DFT results

Hf2N (P42/mnm), -2.4% biaxial strain in the (110) plane
functional: GGA-PBEsol
lattice constant a: 5.265 Å
unit-cell edge length c: 3.144 Å
mass density: 14.15 g/cm^3
mean distance to the closest neighbouring atom: 2.179 Å
shortest bond length from N to its first coordination sphere: 2.158 Å
longest N bond length in the first coordination shell: 2.232 Å

Bi4S3Te3, 2D sheet
functional: GGA-PBE
lattice constant a: 4.244 Å
unit-cell edge length b: 7.363 Å
mean distance to the closest neighbouring atom: 2.890 Å
vertical height h between the lowest and highest atoms: 7.364 Å

anti-CdI2-type Ti2O, at a pressure of 6 GPa
functional: GGA-PBEsol
lattice constant a: 2.923 Å
unit-cell edge length c: 4.689 Å
mass density: 5.345 g/cm^3
mean distance to the closest neighbouring atom: 2.095 Å
shortest bond length from O to its first coordination sphere: 2.095 Å
longest O bond length in the first coordination shell: 2.095 Å
experiment: Ti2O (anti-CdI2 type, P-3m1) at ambient pressure: a = 2.96 Å (298 K); Ti2O (hexagonal, P-3m1) at ambient pressure: density = 5 g/cm³ (X-ray density)

Cd2ZnF6 (Immm), at a pressure of 3 GPa
functional: rev-vdW-DF2
lattice constant a: 3.761 Å
unit-cell edge length b: 5.284 Å
unit-cell edge length c: 11.02 Å
mass density: 6.132 g/cm^3
mean distance to the closest neighbouring atom: 2.213 Å
shortest bond length from F to its first coordination sphere: 2.166 Å

InGaSe2 (P6_3mc), (0001) biaxial strain, ε = -0.5%
functional: PBE+D3(BJ)
lattice constant a: 3.870 Å
unit-cell edge length c: 16.43 Å
mass density: 5.337 g/cm^3
mean distance to the closest neighbouring atom: 2.565 Å
shortest bond length from Ga to its first coordination sphere: 2.511 Å
longest Ga bond length in the first coordination shell: 2.615 Å

Na2CoS2O6 (C2/m)
functional: PBE+U
lattice constant a: 9.144 Å
unit-cell edge length b: 5.256 Å
unit-cell edge length c: 6.421 Å
cell angle beta (conventional cell): 117.7 deg

Li2GaAlO4 (C222_1), (001) biaxial strain, ε = +1%
functional: GGA-PBE
lattice constant a: 7.532 Å
unit-cell edge length b: 7.603 Å
unit-cell edge length c: 6.313 Å
mass density: 3.208 g/cm^3
mean distance to the closest neighbouring atom: 1.837 Å
shortest bond length from Li to its first coordination sphere: 1.956 Å

AgBiSe2 (P4/mmm)
functional: GGA-PBEsol
lattice constant a: 4.121 Å
unit-cell edge length c: 5.668 Å
mass density: 8.190 g/cm^3
mean distance to the closest neighbouring atom: 2.834 Å
smallest separation between any bismuth atom and another atom: 2.834 Å
experiment: AgBiSe2 (P-3m1): density = 7.95 g/cm³ (300 K, X-ray density)

Cd2SbBr (P3m1), at a pressure of 2 GPa
functional: PBE+D3(BJ)
lattice constant a: 4.759 Å
unit-cell edge length c: 17.48 Å
mass density: 6.198 g/cm^3
mean distance to the closest neighbouring atom: 2.805 Å
shortest bond length from Br to its first coordination sphere: 2.751 Å
longest Br bond length in the first coordination shell: 3.013 Å

Mn2OSe (R-3m)
functional: GGA-PBEsol
lattice constant a: 3.300 Å
unit-cell edge length c: 16.85 Å
mass density: 6.420 g/cm^3
mean distance to the closest neighbouring atom: 2.287 Å
shortest bond length from O to its first coordination sphere: 2.194 Å
longest O bond length in the first coordination shell: 2.194 Å

GdMn2AlAs (I4mm)
functional: GGA-PBEsol
lattice constant a: 3.911 Å
unit-cell edge length c: 10.74 Å
mass density: 7.457 g/cm^3
mean distance to the closest neighbouring atom: 2.530 Å

Mo2SSe2Te (P3m1), (0001) biaxial strain, ε = +0.5%
functional: rev-vdW-DF2
lattice constant a: 3.340 Å
unit-cell edge length c: 13.04 Å
mass density: 6.714 g/cm^3
mean distance to the closest neighbouring atom: 2.538 Å
shortest bond length from S to its first coordination sphere: 2.443 Å
longest S bond length in the first coordination shell: 2.443 Å

NdNiB2 (Pnma)
functional: GGA-PBE
lattice constant a: 6.097 Å
unit-cell edge length b: 5.340 Å
unit-cell edge length c: 6.237 Å

BaSrAu10 (P6/mmm), +0.8% [0001] uniaxial strain
functional: GGA-PBEsol
remark: doubtful: the k-mesh, or the interpolation on it, may be too coarse
lattice constant a: 5.617 Å
unit-cell edge length c: 9.247 Å
mean distance to the closest neighbouring atom: 2.886 Å
shortest bond length from Au to its first coordination sphere: 2.809 Å
longest Au bond length in the first coordination shell: 2.834 Å

Ni2AgSn (Fm-3m), +3% [111] uniaxial strain
functional: GGA-PBEsol
lattice constant a: 6.115 Å
mass density: 10.00 g/cm^3
mean distance to the closest neighbouring atom: 2.621 Å
shortest bond length from Sn to its first coordination sphere: 2.616 Å
longest Sn bond length in the first coordination shell: 2.743 Å
⟨ε⊥⟩: -0.850 %

LaLuO3 (P3m1), (0001) biaxial strain, ε = +1.5%
functional: GGA-PBEsol
lattice constant a: 3.785 Å
unit-cell edge length c: 5.754 Å
mass density: 8.418 g/cm^3
mean distance to the closest neighbouring atom: 2.259 Å
shortest bond length from Lu to its first coordination sphere: 2.099 Å
longest Lu bond length in the first coordination shell: 2.211 Å

Ge3Si3N8 (P-6), (0001) biaxial strain, ε = -1%
functional: GGA-PBE
lattice constant a: 7.812 Å
unit-cell edge length c: 3.030 Å
mass density: 4.295 g/cm^3
mean distance to the closest neighbouring atom: 1.768 Å
shortest bond length from N to its first coordination sphere: 1.733 Å
longest N bond length in the first coordination shell: 1.859 Å

Ba5Mn2BiO10 (I4/mmm)
functional: PBE+U
lattice constant a: 5.626 Å
unit-cell edge length c: 18.69 Å

AlB3N3P (P3m1)
functional: PBE+D3(BJ)
lattice constant a: 2.862 Å
unit-cell edge length c: 12.33 Å
mass density: 2.514 g/cm^3
mean distance to the closest neighbouring atom: 1.675 Å

CsVAs2O8 (C2/m)
functional: PBE+U
lattice constant a: 8.573 Å
unit-cell edge length b: 5.409 Å
unit-cell edge length c: 9.100 Å
cell angle beta (conventional cell): 94.70 deg

Zr8FeCo3 (C222)
functional: GGA-PBE
lattice constant a: 5.607 Å
unit-cell edge length b: 8.910 Å
unit-cell edge length c: 8.911 Å

La3Sc3Tl2C2 (P-4m2), (001) biaxial strain, ε = -3%
functional: GGA-PBEsol
lattice constant a: 4.659 Å
unit-cell edge length c: 9.998 Å
mass density: 7.532 g/cm^3
mean distance to the closest neighbouring atom: 2.528 Å
shortest bond length from Tl to its first coordination sphere: 3.197 Å
longest Tl bond length in the first coordination shell: 3.649 Å

W3MoTe8 (Pm), +2.25% uniaxial strain along [001]
functional: PBE+D3(BJ)
lattice constant a: 6.263 Å
unit-cell edge length b: 3.473 Å
unit-cell edge length c: 13.77 Å
mass density: 9.252 g/cm^3
mean distance to the closest neighbouring atom: 2.745 Å
shortest bond length from Te to its first coordination sphere: 2.710 Å

Pb2HfZrO6 (P4/mmm), at a pressure of 4 GPa
functional: LDA
lattice constant a: 4.068 Å
unit-cell edge length c: 8.138 Å
mass density: 9.619 g/cm^3
mean distance to the closest neighbouring atom: 2.197 Å
shortest bond length from Zr to its first coordination sphere: 2.034 Å
longest Zr bond length in the first coordination shell: 2.048 Å

TaMn2 (P6_3/mmc), (0001) biaxial strain, ε = +1.6%
functional: GGA-PBEsol
lattice constant a: 4.823 Å
unit-cell edge length c: 7.682 Å
mass density: 12.48 g/cm^3
mean distance to the closest neighbouring atom: 2.484 Å
shortest bond length from Mn to its first coordination sphere: 2.335 Å
longest Mn bond length in the first coordination shell: 2.488 Å
experiment: unstrained TaMn2 (C14, P63/mmc): a = 4.87, c = 7.95 Å

WMoSe2Te2 (P3m1), (0001) biaxial strain, ε = -1.5%
functional: PBE+D3(BJ)
lattice constant a: 3.331 Å
unit-cell edge length c: 13.26 Å
mass density: 9.033 g/cm^3
mean distance to the closest neighbouring atom: 2.588 Å
shortest bond length from Mo to its first coordination sphere: 2.525 Å
longest Mo bond length in the first coordination shell: 2.699 Å

GeSi3O8 (P2/m), (001) biaxial strain, ε = +3%
functional: GGA-PBEsol
lattice constant a: 4.375 Å
unit-cell edge length b: 2.816 Å
unit-cell edge length c: 8.291 Å
mass density: 4.632 g/cm^3
mean distance to the closest neighbouring atom: 1.817 Å
shortest bond length from Ge to its first coordination sphere: 1.870 Å

NaSbSTe (Pmm2)
functional: GGA-PBE
lattice constant a: 4.295 Å
unit-cell edge length b: 5.739 Å
unit-cell edge length c: 13.29 Å
mass density: 4.631 g/cm^3
mean distance to the closest neighbouring atom: 2.822 Å
shortest bond length from Na to its first coordination sphere: 2.783 Å

Sc3InN4 (C2/m), (001) biaxial strain, ε = -2%
functional: GGA-PBE
lattice constant a: 10.47 Å
unit-cell edge length b: 3.174 Å
unit-cell edge length c: 5.657 Å
mass density: 5.472 g/cm^3
mean distance to the closest neighbouring atom: 2.222 Å
shortest bond length from N to its first coordination sphere: 2.199 Å

KSrCO3F (P-6m2), (11-20) biaxial strain, ε = +1%
functional: GGA-PBE
lattice constant a: 5.358 Å
unit-cell edge length c: 4.814 Å
mass density: 2.878 g/cm^3
mean distance to the closest neighbouring atom: 1.859 Å
shortest bond length from C to its first coordination sphere: 1.303 Å
longest C bond length in the first coordination shell: 1.305 Å
experiment: unstrained KSrCO3F (P-6m2): a = 5.26, c = 4.696 Å (293 K, diffraction)

LiNbO3-type LiTaO3
functional: GGA-PBE
lattice constant a: 5.192 Å
unit-cell edge length c: 13.92 Å
mass density: 7.232 g/cm^3
mean distance to the closest neighbouring atom: 1.952 Å
experiment: a = 5.153, c = 13.781 Å (diffraction), density = 7.454 g/cm³ (R3c)

InAlP2 (P3m1), (0001) biaxial strain, ε = -0.5%
functional: GGA-PBE
lattice constant a: 4.021 Å
unit-cell edge length c: 13.35 Å
mass density: 3.621 g/cm^3
mean distance to the closest neighbouring atom: 2.443 Å
shortest bond length from P to its first coordination sphere: 2.380 Å
longest P bond length in the first coordination shell: 2.582 Å